With PBEsol, we obtain for scandium monoselenide in No. 194 a volume per atom of 19.9 Å^3/atom. In the lab, ScSe (Fm-3m) shows a volume of 20.09 Å³/atom (diffraction).

Calculations on SrCaCdAsSb in No. 36 (-2% uniaxial strain along [100]) with MACE-MPA-0 (machine-learned potential) yield a softest optical mode frequency at q = 0 (negative if unstable) of 43.94 cm⁻¹.

With optB88-vdW, we obtain for Na2Rh in No. 225 a calculated E_gap of 0.00 eV.

Calculations on RuPtO4 in Cmmm (+1.2% biaxial strain in the (001) plane) with r2SCAN yield a lattice constant a of 6.459 angstrom, a lattice parameter b of 6.469 angstrom, a unit-cell edge length c of 3.108 angstrom, a mass per unit volume of 9.211 g/cc, a mean nearest-neighbor separation of 1.974 angstrom and a shortest Ru nearest-neighbour distance of 1.958 angstrom.

Calculations on Cs2SnCl4Br2 in No. 12 with LDA yield a softest optical mode frequency at q = 0 (negative if unstable) of 42.74 cm⁻¹.

With r2SCAN+D3(BJ), we obtain for ordered W0.5Mo0.5S2 in No. 187 (+4.5% biaxial strain in the (0001) plane) a volume per atom of 19.3 Å^3/atom.

With r2SCAN+SOC, we obtain for ordered YNiGe0.5Si0.5 in No. 187 (on the lattice of La2Ni2GeSi) a D(E) averaged from about 0.2 eV below to about 0.2 eV above EF of 0.869 states/eV per atom.

Calculations on NbW2Mo9 in No. 71 (+1.5% biaxial strain in the (010) plane, other dimensions held) with r2SCAN yield a D(E) averaged from about 0.4 eV below to about 0.4 eV above EF of 0.544 states/eV per atom, an E(ε) − E(0) of 13.38 meV atom⁻¹ and an avg. in-plane stress (+ = tension) of 8.692 GPa.

Calculations on TiO2(B) in C2/m (+0.75% shear strain between [001] and [010]) with HSE06 yield a calculated E_gap of 4.38 eV. Experimentally, TiO2 (TiO2 (B), C2/m) has a band gap of 3.0 eV (n-type).

With PET-OMAD-S (machine-learned potential), we obtain for NbVS5 in No. 62 a volume per atom of 30.1 Å^3/atom.

Calculations on scandium tantalate in No. 15 with r2SCAN yield a low-frequency dielectric constant of 26.4.

Calculations on YCu2Al3 in No. 191 with PBEsol (remark: without LO-TO splitting) yield a highest Γ-point phonon frequency of 472 cm⁻¹.

With LDA, we obtain for zinc cyanamide in No. 122 (at 2 GPa) a calculated E_gap of 3.68 eV. In experiments on ZnCN2 (I-42d) at ambient pressure, the band gap is 4.32 eV (indirect gap).

With PBEsol, we obtain for Rb4AuCl3 in No. 65 a volume per atom of 36.4 Å^3/atom.

Calculations on LaAu2Sn2 in No. 139 with r2SCAN yield a volume per atom of 24.6 Å^3/atom.

With HSE06, we obtain for HfZrPtTeS5 in Cm (remark: doubtful: it includes the strain energy of another functional's geometry) a mixing enthalpy with respect to Cm HfZrPtS6 and Cm HfZrPtTe6 of 11.91 meV atom⁻¹.

Calculations on Ba4O3 in No. 215 (+3.6% biaxial strain in the (111) plane, other dimensions held) with mBEEF yield an E(ε) − E(0) of 16.59 meV atom⁻¹ and an avg. in-plane stress (+ = tension) of 2.404 GPa.

Calculations on V3Pd2 in No. 139 with r2SCAN yield a volume per atom of 13.9 Å^3/atom.

With PBEsol, we obtain for LiIrTe2 in No. 164 (+4.5% shear strain between [11-20] and [1-100]) (remark: without LO-TO splitting) a highest Γ-point phonon frequency of 308 cm⁻¹.

Calculations on Cd2HfSnO6 in No. 146 (-3% biaxial strain in the (0001) plane) with HSE06 yield a calculated E_gap of 3.78 eV.

Calculations on PtSe6Br2 in P-1 with r2SCAN+rVV10 yield a direction-averaged hole mass mh (harmonic mean) of 0.849 mₑ.

Calculations on TiSnS4 in No. 156 (-2% biaxial strain in the (0001) plane) with PET-OMat-S+D3(BJ) (machine-learned potential) yield a softest optical mode frequency at q = 0 (negative if unstable) of 19.08 cm⁻¹.

With LDA, we obtain for silicon in No. 189 a D(E) averaged from about 0.2 eV below to about 0.2 eV above EF of 0.436 states/eV per atom.

With PET-MAD-S 1.6 (machine-learned potential), we obtain for Ca6ZrSe8 in No. 225 (-1.5% biaxial strain in the (001) plane) a softest optical mode frequency at q = 0 (negative if unstable) of 59.24 cm⁻¹.